First-principles data

## beta-tin nitride, (0001)-plane biaxial strain: +3%
GGA-PBEsol results
remark: without LO-TO splitting
highest zone-center phonon: 709 cm-1

## lead(II) chloride (P6₃mc, No. 186)
DFT-LDA results
remark: doubtful: it relaxed to a cell whose proportions differ from the given one's by over 8%; without LO-TO splitting
highest zone-center phonon: 193 cm-1

## Hf₂O₆PbSr (Fm3̄m, No. 225)
SevenNet-0 (machine-learned potential) results
remark: without LO-TO splitting
highest zone-center phonon: 824 cm-1

## Cu₂GeTe₄Zn (I4̄2m, No. 121), -1.5% [001] uniaxial strain
GGA-PBEsol results
remark: without LO-TO splitting
highest zone-center phonon: 221 cm-1

## cristobalite-type BAsO4 (I-4), +2% uniaxial strain along [110]
GGA-PBE results
remark: without LO-TO splitting
highest zone-center phonon: 926 cm-1

## CuFPSn (P4/mmm, No. 123)
r2SCAN meta-GGA results
remark: without LO-TO splitting
highest zone-center phonon: 382 cm-1

## BrHgPSr (Pmm2, No. 25), -2% [010] uniaxial strain
PBE+D3(BJ) results
remark: without LO-TO splitting
highest zone-center phonon: 325 cm-1

## rock-salt NaF (Fm-3m)
PET-OMAD-S (machine-learned potential) results
remark: without LO-TO splitting
highest zone-center phonon: 237 cm-1
measured: highest zone-centre phonon 250.5 cm⁻¹

## Co₈TaTi₂W (R3m, No. 160)
EAM (force field) results
remark: without LO-TO splitting
highest zone-center phonon: 423 cm-1

## C₉Si₄Sn₃ (P3m1, No. 156)
PET-OMat-S (machine-learned potential) results
remark: without LO-TO splitting
highest zone-center phonon: 1202 cm-1

## ordered Si₀.₅Ge₀.₅ (Pmma, No. 51), (001)-plane biaxial strain: +0.5%
GGA-PBE results
remark: without LO-TO splitting
highest zone-center phonon: 463 cm-1
measured: Si0.5Ge0.5 (diamond-type random alloy, Fd-3m): highest zone-centre phonon 490 cm⁻¹ (film, 300 K, Raman scattering)

## AuSbSn₂ (P3̄m1, No. 164)
PET-OMat-S (machine-learned potential) results
remark: without LO-TO splitting
highest zone-center phonon: 107 cm-1

## Ag₅CuSn₂ (Pmm2, No. 25)
PET-OMat-S (machine-learned potential) results
remark: without LO-TO splitting
highest zone-center phonon: 147 cm-1

## Bi₂ClO₄Y (P4/mmm, No. 123), (110)-plane biaxial strain: +1.5%
GGA-PBEsol results
remark: without LO-TO splitting
highest zone-center phonon: 526 cm-1

## GaN₆Sc₅ (C2/m, No. 12)
PET-OMAD-S (machine-learned potential) results
remark: without LO-TO splitting
highest zone-center phonon: 673 cm-1

## CdHgSe2 (P3m1), -4.5% biaxial strain in the (11-20) plane, other dimensions held
GGA-PBEsol results
remark: without LO-TO splitting
highest zone-center phonon: 215 cm-1

## SnSi6Ge7 (R3)
GFN1-xTB (tight binding) results
remark: without LO-TO splitting
highest zone-center phonon: 340 cm-1

## hafnium nitride bromide, two-dimensional (2D) nanosheet, +1% equibiaxial in-plane strain
GGA-PBEsol results
remark: without LO-TO splitting
highest zone-center phonon: 658 cm-1

## INaO₄ (I4₁/a, No. 88)
PW91 results
remark: without LO-TO splitting
highest zone-center phonon: 720 cm-1
measured: highest zone-centre phonon 847.3 cm⁻¹ (powder, 293 K, Raman)

## BN₃Sc₂ (P4/mmm, No. 123)
PET-MAD-S 1.6 (machine-learned potential) results
remark: without LO-TO splitting
highest zone-center phonon: 857 cm-1

## ordered Sn₁.₅Ge₀.₅SiN₄ (Pm, No. 6)
PET-OMAD-S+D3(BJ) (machine-learned potential) results
remark: without LO-TO splitting
highest zone-center phonon: 982 cm-1

## AlCu₃In₂O₆ (C2/m, No. 12)
GGA-PBEsol results
remark: without LO-TO splitting
highest zone-center phonon: 688 cm-1

## molybdenum ditelluride, two-dimensional (2D) nanosheet, -1% equibiaxial in-plane strain
GGA-PBE results
remark: without LO-TO splitting
highest zone-center phonon: 285 cm-1

## hafnium silicate (F4̄3m, No. 216)
GGA-PBE results
remark: without LO-TO splitting
highest zone-center phonon: 1055 cm-1
measured: HfSiO4 (I41/amd): highest zone-centre phonon 1022 cm⁻¹ (powder, Raman spectroscopy)

## NbO₆RuSr₂ (P4/mmm, No. 123)
MACE-MPA-0 (machine-learned potential) results
remark: without LO-TO splitting
highest zone-center phonon: 586 cm-1

## ordered GaP₀.₂₅As₀.₇₅ (P4̄3m, No. 215)
PET-OMat-S (machine-learned potential) results
remark: without LO-TO splitting
highest zone-center phonon: 320 cm-1

## B1 lanthanum monoselenide
GGA-PBE results
remark: without LO-TO splitting
highest zone-center phonon: 176 cm-1

## hexagonal lanthana (P3̄m1, No. 164)
PBE+D3(BJ) results
remark: without LO-TO splitting
highest zone-center phonon: 439 cm-1
measured: highest zone-centre phonon 408 cm⁻¹ (single crystal, Raman spectroscopy)

## normal spinel magnesium orthostannate
WC results
remark: without LO-TO splitting
highest zone-center phonon: 685 cm-1

## Bi₂O₆PbZn (R3, No. 146)
GGA-PBEsol results
remark: without LO-TO splitting
highest zone-center phonon: 534 cm-1

## CNNbZr (P4/mmm, No. 123), -1.5% strain along [001], no Poisson relaxation
GGA-PBEsol results
remark: without LO-TO splitting
highest zone-center phonon: 594 cm-1

## AsBa₂Cl₂Cs (P6̄m2, No. 187), +0.75% [112̄0] uniaxial strain
MACE-MPA-0 (machine-learned potential) results
remark: without LO-TO splitting
highest zone-center phonon: 153 cm-1